Computed values

H2Mg2O5Si (Imm2) was studied in revTPSS, where its mean electron effective mass equals 0.46 electron masses. Within SevenNet-l3i5 (machine-learned potential), Cs2NaFeF6 (Fm-3m) (remark: without LO-TO splitting) is found to have a highest zone-center phonon frequency of 452 cm⁻¹. Co2CuSe4 (Fd-3m) (constrained to the CuCo2S4 lattice) was studied in DFT (PBE), where its mean distance to the nearest neighbour equals 2.239 Å and its mean distance from the Se site to its 4 nearest neighbours equals 2.262 Å. Experiment gives unstrained CaMg2Sb2 (P-3m1) a volume of 28.51 Å³/atom (diffraction). Within DFT (PBE), CaMg2Sb2 (P-3m1) (-0.5% strain applied along the [11-20] axis) is found to have a volume of 28.8 Å³ per atom. Within DFT (r2SCAN), CuRuTaTi (P4mm) is found to have a density of 11.02 g/cm³, a mean distance to the nearest neighbour of 2.646 Å, a lattice constant a of 3.064 Å, a lattice constant c of 6.315 Å and a mean distance from the Cu site to its 14 nearest neighbours of 2.856 Å. Within PET-MAD-S 1.6 (machine-learned potential), N6Sc5Y (C2/m) is found to have a formation energy of -2.15 eV per atom. As2CaGa2 (R-3m) (-2% strain applied along the [11-20] axis) was studied in DFT (PBE) (remark: without LO-TO splitting), where its highest zone-center phonon frequency equals 265 cm⁻¹. A sheet of GeSnS2Se2 (+2.4% uniaxial strain along a shortest lattice vector) was studied in DFT (r2SCAN), where its ionization potential equals 6.44 eV. Within DFT (LDA), ScPb2BiO6 (Fm-3m) is found to have a mean electron effective mass of 0.44 electron masses. SnSi3 (P21/m) was studied in optB88-vdW, where its density of states within about 0.2 eV of the Fermi level equals 0.175 states/eV per atom. Experimentally, unstrained CdF2 (cubic fluorite, Fm-3m) has a band gap of 8.0 eV. cubic CdF2 (constrained to the CaF2 lattice) was studied in GW (G₀W₀@PBE), where its calculated band gap equals 5.34 eV. CoPt2Rh (C2/m) was studied in DFT (PBEsol), where its density of states within about 0.2 eV of the Fermi level equals 1.420 states/eV per atom, its mean Fermi velocity equals 2.992 10⁵ m/s, its spin polarisation near the Fermi level equals -13.69 % and its largest spin moment on one atom equals 1.978 μB. Ti2HfMoC4 (P2/m) was studied in PET-OMat-S (machine-learned potential), where its lowest optical phonon at the zone centre (negative if imaginary) equals 129.7 cm⁻¹. Within DFT (PBEsol), As2Ga4InP3 (R3m) ((10-10) in-plane biaxial strain of +2%, no out-of-plane cell relaxation) is found to have a mean electron effective mass of 0.04 electron masses. PbSrF2I2 (R-3m) was studied in PBE+D3, where its volume equals 30.1 Å³ per atom. cubic BaO3Zr (Pm-3m) was studied in DFT (r2SCAN), where its bulk modulus equals 163 GPa.